Sn3Br8 in P21/c by CAM-B3LYP → calculated band gap E_g 4.38 eV
β-gallium sesquiselenide by PET-OMat-S (machine-learned potential) → atomic volume 26.2 Å³ per atom [lab value: volume 24.56 Å³/atom (diffraction)]